MoLuO$_{4}$Cl (space group P$\bar{1}$), biaxial ε$_{∥}$ = +1%, (001) plane by DFT (PBEsol) -> average volume per atom 16.7 Å^3/atom
Sn$_{5}$GeSi$_{4}$C$_{2}$ (space group Cm), biaxial ε$_{∥}$ = -1%, (001) plane by r2SCAN meta-GGA -> average volume per atom 21.4 Å^3/atom
rock-salt CdS, uniaxial strain ε = -0.5% along [111] by PBEsol+D3 -> average volume per atom 19.4 Å^3/atom; vs lab value: unstrained CdS (F-43m): volume 24.81 Å³/atom (diffraction)
ordered Ta$_{0.25}$Nb$_{0.75}$Mo (space group Pmmm), uniaxial strain ε = -0.8% along [010] by HSE06 hybrid DFT -> average volume per atom 16.4 Å^3/atom
TaSi$_{3}$Ge$_{4}$ (space group Pm) by PET-OMat-S (machine-learned potential) -> average volume per atom 23.3 Å^3/atom
ordered VSe$_{0.25}$S$_{1.75}$ (space group R3m) by r²SCAN+D3(BJ) -> average volume per atom 18.2 Å^3/atom
AlTaMg$_{2}$B$_{8}$ (space group P6/mmm) by rev-vdW-DF2 -> average volume per atom 9.2 Å^3/atom
NiRu$_{2}$Mo (space group P$\bar{6}$m2), P = 6 GPa by vdW-DF-cx -> average volume per atom 13.1 Å^3/atom
SnHf$_{2}$SSe$_{5}$ (space group Cm), uniaxial strain ε = +2% along [010] by PET-OMat-S+D3(BJ) (machine-learned potential) -> average volume per atom 24.8 Å^3/atom
Ag2TeI6 (space group R-3) by rVV10 -> average volume per atom 36.0 Å^3/atom
Hf$_{2}$TiGe$_{6}$ (space group C222) by DFT (PBEsol) -> average volume per atom 16.7 Å^3/atom
MgB$_{2}$GeN$_{4}$ (space group I$\bar{4}$2m), P = 4 GPa by DFT (PBEsol) -> average volume per atom 8.3 Å^3/atom
PtPd3 (space group Cmmm) by MS0 -> average volume per atom 14.5 Å^3/atom
SnCaS$_{2}$ (space group P4/mmm) by optB88-vdW -> average volume per atom 24.0 Å^3/atom
InGa5Sb6 (space group P3m1), -1% biaxial strain in the (10-10) plane by r²SCAN+D3(BJ) -> average volume per atom 29.0 Å^3/atom
Zn$_{2}$NaCsP$_{2}$ (space group P$\bar{3}$m1) by PET-OMat-S (machine-learned potential) -> average volume per atom 24.6 Å^3/atom
AuBa$_{2}$O$_{2}$I (space group R$\bar{3}$m) by DFT (PBEsol) -> average volume per atom 27.8 Å^3/atom
Al$_{3}$As$_{2}$Sb (space group I$\bar{4}$m2) by PET-OMat-S (machine-learned potential) -> average volume per atom 25.7 Å^3/atom
Au3TaSe4 (space group P-43m) by PET-MAD-S 1.6 (machine-learned potential) -> average volume per atom 27.0 Å^3/atom
Fe$_{2}$CaSi$_{2}$ (space group Fmmm) by PET-OMat-S (machine-learned potential) (remark: doubtful: it relaxed to a cell whose proportions differ from the given one's by over 8%) -> average volume per atom 15.4 Å^3/atom
InScY$_{2}$N$_{4}$ (space group P4mm), biaxial ε$_{∥}$ = -2%, (001) plane by PET-MAD-S 1.6 (machine-learned potential) -> average volume per atom 13.1 Å^3/atom
Bi$_{2}$CdMgK$_{2}$ (space group P$\bar{4}$m2) by DFT (PBEsol) -> average volume per atom 32.9 Å^3/atom
MoTi$_{3}$Si$_{2}$ (space group Fmm2), uniaxial strain ε = +1% along [010] by DFT (PBEsol) -> average volume per atom 14.9 Å^3/atom
AlRbBrCl$_{5}$ (space group P1) by vdW-DF3-opt1 -> average volume per atom 30.7 Å^3/atom